Mg3CdZn2O6 [#156], N substitutional on O (site 2 of 6), x_N = 4.17% / DFT (PBEsol) / a-axis length 3.045 Å / c-axis length 15.06 Å / avg. dopant–NN distance (6 neighbors) 2.125 Å / volumetric strain based on volume per atom 0.287 %
Ru2CuAl [Pmn21], Ge substituting for Al, 25% Ge / DFT (PBE) / N(E) within ~0.4 eV of E_F 1.014 states/eV per atom
tantalum nitride [#189], (10-10) facet, 7.5 Å thick film / DFT (PBEsol) / specific surface energy 2.99 J/m^2
ScInO3 [#161], neutral interstitial Cu atom, 40-atom supercell, referenced to the pure elements / DFT (PBE) (remark: doubtful: it includes the strain energy of another functional's geometry) / defect formation energy 4.30 eV
InAlP2 [#115], neutral P vacancy, 32-atom supercell, referenced to the pure elements / DFT (PBE) (remark: doubtful: it includes the strain energy of another functional's geometry) / defect formation energy 3.08 eV
body-centered cubic niobium, substitutional Ta atom, 1 out of 32 / PET-OMat-S (machine-learned potential) / substitution energy -0.01 eV
rutile-type iridium oxide, neutral interstitial B atom, 24-atom supercell, Ir-rich conditions / optB88-vdW (remark: doubtful: it includes the strain energy of another functional's geometry) / defect formation energy 0.73 eV
alpha-PbO [P4/nmm] / rev-vdW-DF2 / a-axis length 4.033 Å / c-axis length 5.040 Å [observed: a = 3.96, c = 5 Å (red, PH4I type (B10))]
Mo4Se4TeS3, two-dimensional (2D) nanosheet / DFT (PBE) (remark: doubtful) / EA 5.26 eV
WMoSe4 [#51], two-dimensional (2D) nanosheet, number of layers: 2 / vdW-DF-cx / EA 4.03 eV
MnZn4Se5 [R3m] / DFT (PBE) / average volume per atom 24.0 Å³ per atom
RbNa [Pm-3m] / DFT (PBEsol) (remark: doubtful) / enthalpy of mixing ΔH_mix with respect to pure Im-3m rubidium and Im-3m sodium 27.22 meV atom⁻¹
ScAlN2 [R-3m], (11-20) surface, 7.6 Å film / WC (remark: doubtful: it includes the strain energy of another functional's geometry) / specific surface energy 3.10 J/m^2
cobalt, slab model of the (111) surface, approximately 8 Å thick, with Ru on the outermost Co sites / DFT (PBEsol) / N(E) within ~0.2 eV of E_F 1.534 states/eV per atom / spin polarisation in the vicinity of the Fermi level -8.32 % / max. atomic spin moment m_s 1.121 μ_B
TiFe [#221] / DFT (PBE) / a-axis length 2.950 Å [observed: a = 2.976 Å]
ScHfCu2 [#123], (110) facet, 9.0 Å thick film / DFT (r2SCAN) / calculated bandgap 0.00 eV
HgReO3 [#221] / DFT (PBE) / Poisson's ratio from the Hill-averaged bulk and shear moduli 0.353 / speed of sound (longitudinal, polycrystalline) 5.105 km/s / transverse elastic wave velocity in the polycrystal 2.430 km/s / θ_D^el 352.6 K
Pb4CdSTe4 [#160], (11-20) facet, 4.4 Å thick film / DFT (LDA) (remark: doubtful: it includes the strain energy of another functional's geometry) / specific surface energy 0.28 J/m^2
TaMoSe4, sheet / DFT (PBEsol) / enthalpy of formation -0.74 eV per atom
Sb2Se3 [Pnma], sheet, 2 layers / r²SCAN+D4 / energy of cleavage 0.37 J/m^2
Hf5VC2N4 [#8], Zr substitutional on Hf (site 3 of 5), 1 out of 15 / PET-OMat-S (machine-learned potential) / substitution energy 0.03 eV
Bi3Te2Se [#156], neutral Bi vacancy (site 2 of 6), 36-atom host supercell / PBE+D3(BJ) / mean outward displacement of first-shell atoms from the defect site -0.091 Å / maximum host-atom displacement Δr_max 0.262 Å
Sn2S2SeTe [P1], P substituting for S (site 4 of 4), 1 in 8 / rVV10 / N(E) within ~0.4 eV of E_F 0.348 states/eV per atom
MgAu2TiGe2 [#160], (11-20) facet, 4.3 Å thick film / RPBE / calculated E_g^dir 0.245 eV
ScInGa2Al4O12 [#1] / MACE-MPA-0 (machine-learned potential) / VRH shear modulus G 72.99 GPa / Young's modulus (Voigt–Reuss–Hill average) 189.8 GPa / highest zone-center phonon frequency of the computed cell 763.5 cm-1 / mixing energy relative to InGaAl2O6 and ScGaAl2O6 in the Cm structure 2.640 meV atom⁻¹ / Poisson's ratio from the Hill-averaged bulk and shear moduli 0.300 / speed of sound (longitudinal, polycrystalline) 7.565 km/s
Ta3WMo2 [#38] / DFT (r2SCAN) / a-axis length 4.632 Å / cell parameter along the b axis 3.211 Å / c-axis length 13.52 Å
BaSn5 [#191], (11-20) facet, 10.7 Å thick film / DFT (PBEsol) / specific surface energy 0.47 J/m^2
CuAlSiSe4 [I-4], neutral Al vacancy, 35-atom cell / DFT (r2SCAN) / net spin magnetization integrated over the cell 1 μ_B / max. atomic spin moment m_s 0.112 μ_B
hexagonal close-packed potassium, (0001) facet, 15.6 Å thick film / DFT (PBE) (remark: doubtful) / mean nearest-neighbour (NN) spacing 4.673 Å / shortest interatomic distance 4.673 Å
PbHgS2 [R3m], neutral Hg-on-Pb antisite, 28-atom cell, from the pure elements / DFT (PBEsol) / defect formation energy 0.78 eV
MgScSe2I [#119], (100) facet, 6.4 Å thick film / rev-vdW-DF2 (remark: doubtful: it includes the strain energy of another functional's geometry) / specific surface energy 0.44 J/m^2
sphalerite zinc selenide, (110) facet, 8.0 Å thick film / DFT (PBEsol) / ionisation energy 5.70 eV [observed: ionisation energy = 6.82 eV ((110) face)]